{"formula": "BiK2S2", "sg": "No. 2", "xc": "hybrid DFT (HSE06)", "computed E_gap [eV]": 2.10}
{"formula": "luzonite-type In3GaAs4", "sg": "P-43m", "xc": "r2SCAN+rVV10", "computed E_gap [eV]": 0.24, "experiment": "In3GaAs4 (alloy, F-43m): band gap 0.57 eV (13 K, photoluminescence)"}